First-principles data

Compound	Symmetry	System	Functional	Remark	Result	experiment
GaSn2Ti6	P31m	-	SCAN+rVV10	-	DOS near E_F (about ±0.4 eV) 0.870 states/eV per atom	-
Al3PtTaTi (0 1 0)	Amm2	11.6 Å film	HISS	-	calculated electronic band gap 0.00 eV	-
NNb	P-62m	neutral niobium vacancy (V_{Nb}) (3-fold site), 36-atom cell	r²SCAN	-	avg. 1NN radial relaxation around the defect (+ outward, − inward) 0.044 Å; max. displacement of host atoms 0.044 Å	-
AlCo3Sc2	R-3m	neutral aluminum vacancy (V_{Al}), 24-atom cell, from the pure elements	PET-OMat-S (machine-learned potential)	-	ΔE_f 2.70 eV	-
B20 AlPd	-	gallium on the aluminum site (Ga_{Al}), 1 in 16	r²SCAN	-	DOS near E_F (about ±0.4 eV) 0.262 states/eV per atom	-
FeIr3Ru	C2/m	-	PET-OMat-S (machine-learned potential)	without LO-TO splitting	maximum zone-center phonon frequency (no LO-TO splitting) 256 cm^-1	-
Al2As3Ga6N5	P1	neutral arsenic self-interstitial (As_{i}), 32-atom cell, from the pure elements	GGA-PBEsol	-	ΔE_f 2.47 eV	-
B2 ScZn	Pm-3m	-	HSE	doubtful: it includes the strain energy of another functional's geometry	E_f -0.40 eV per atom	formation enthalpy = -83 kJ/mol, or -0.4301 eV/atom (298 K, high-temperature direct synthesis calorimetry)